Computed values

TiRh$_{5}$ [Cmmm]; r²SCAN+SOC; formation energy -0.44 eV per atom
SrIrRhB2 [I-4m2]; HSE12s; bulk modulus B$_{0}$ 108 GPa
LiAg$_{4}$H$_{5}$ [I4/m]; SevenNet-l3i5 (machine-learned potential); bulk modulus B$_{0}$ 73 GPa
Mg$_{4}$PdGa [I422]; DFT (LDA) (remark: doubtful: it includes the strain energy of another functional's geometry); formation energy -0.36 eV per atom
SnPb$_{3}$C$_{2}$Ge$_{2}$ [Pmm2], +0.8% biaxial strain in the (001) plane; DFT-PBEsol (remark: without LO-TO splitting); highest phonon wavenumber at q = 0 (without LO–TO splitting) 467 cm⁻¹
body-centered cubic Au; vdW-DF2; electronic density of states near the Fermi level (within about 0.4 eV) 0.300 states/eV per atom
Cs$_{3}$TaSeTe$_{3}$ [R3m]; DFT-PBEsol; formation energy -0.86 eV per atom
Pb6SnS7 [R-3m]; DFT-HSE06; density ρ 7.157 g/cc; mean nearest-neighbour distance 2.968 Å; lattice parameter along the a axis 4.205 Å; c lattice constant 72.10 Å; average S-site bond length (6 nearest neighbors) 2.974 Å
CdHg$_{2}$ZnS$_{3}$Se [Pm]; MACE-MPA-0 (machine-learned potential); G$_{VRH}$ 16.52 GPa; E$_{VRH}$ 44.57 GPa; highest Γ-point phonon frequency of the simulation cell 270.2 cm⁻¹; mixing energy relative to Cd$_{3}$ZnS$_{3}$Se and Hg$_{3}$ZnS$_{3}$Se in the Pm structure 0.098 meV atom⁻¹; ν (Hill average) 0.349; speed of sound (longitudinal, polycrystalline) 3.429 km/s
HfZrTiMnAl$_{3}$ [P3m1]; LDA+SOC; net spin moment 0.21 Bohr magnetons per atom
Ga$_{2}$SbAs [Cm]; DFT-r2SCAN; density ρ 5.374 g/cc; mean nearest-neighbour distance 2.511 Å; lattice parameter along the a axis 7.235 Å; length of lattice vector b 12.53 Å; c lattice constant 7.284 Å; conventional-cell β 109.3 degrees
Ga3Sn [Pm-3m]; DFT-HSE06; calculated E$_{g}$ 0.00 eV
Li2NaZnF6 [Fm-3m]; DFT-HSE06 (remark: without LO-TO splitting); highest phonon wavenumber at q = 0 (without LO–TO splitting) 518 cm⁻¹
Hg$_{4}$Mg$_{3}$Se$_{2}$Te$_{5}$ [R3m]; DFT-PBEsol; bulk modulus B$_{0}$ 41 GPa
MgZnIn$_{4}$O$_{8}$ [F$\bar{4}$3m], -2.25% uniaxial strain along [111]; r²SCAN+rVV10; mean atomic volume 12.5 Å3/atom
AgCuF$_{6}$ [R$\bar{3}$], +2.4% biaxial strain in the (11-20) plane, other dimensions held; PBEsol+U (remark: doubtful: a missing or small moment may come from starting with too little spin, or none); highest spin magnetic moment among all atomic sites 0.004 μB
La$_{2}$CdSi [Pmmm]; DFT-HSE06; formation energy -0.51 eV per atom
MgP$_{4}$ [P2$_{1}$/c], at 2.5 GPa; DFT-r2SCAN; calculated E$_{g}$ 0.67 eV
AlBPSb [P3m1], +2% biaxial strain in the (0001) plane, other dimensions held; r²SCAN+D3(BJ); E$_{strain}$ 10.58 meV atom⁻¹; mean in-plane normal stress in the tension-positive convention 4.416 GPa
CaSnO$_{2}$S [P4mm]; DD-PBE0; calculated E$_{g}$ 1.97 eV
Pt2CuIn [Fm-3m]; PET-OMat-S (machine-learned potential); energy relative to the I4/mmm phase 77.19 meV atom⁻¹
HfZr$_{3}$Nb$_{2}$N$_{6}$ [P$\bar{6}$m2]; PET-MAD-S 1.6 (machine-learned potential) (remark: without LO-TO splitting); highest phonon wavenumber at q = 0 (without LO–TO splitting) 668 cm⁻¹
AgGaTe$_{2}$ [R3m]; vdW-DF-cx; electronic density of states near the Fermi level (within about 0.2 eV) 0.257 states/eV per atom; ⟨v$_{F}$⟩ 3.529 10⁵ m/s
PbCdSSe [P3m1]; HSEsol; calculated E$_{g}$ 1.91 eV
La$_{2}$Rh [P$\bar{3}$m1]; DFT-HSE06; formation energy -0.67 eV per atom
InAl2P3 [Imm2]; DFT-r2SCAN; mean atomic volume 22.0 Å3/atom
AlF$_{3}$ [Pm$\bar{3}$m]; DFT-PBEsol; mean atomic volume 11.8 Å3/atom; vs measured: AlF3 (R-3c): volume = 10.90 Å³/atom (diffraction)
In$_{3}$Al$_{2}$P$_{2}$Sb$_{3}$ [R3m], on the lattice of Ga3Al2P2Sb3; DFT-PBEsol (remark: without LO-TO splitting); highest phonon wavenumber at q = 0 (without LO–TO splitting) 439 cm⁻¹
Sr$_{3}$Fe$_{2}$O$_{5}$ [Immm], at 6 GPa; LDA+U; net spin moment 0.79 Bohr magnetons per atom
Na2RuI6 [R-3]; DFT (LDA); highest spin magnetic moment among all atomic sites 1.114 μB
LaYRu$_{2}$Co$_{2}$B$_{4}$ [C222], -0.75% uniaxial strain along [100]; BEEF-vdW; calculated E$_{g}$ 0.00 eV
MgSn$_{2}$ [R32]; r²SCAN+rVV10; calculated E$_{g}$ 0.00 eV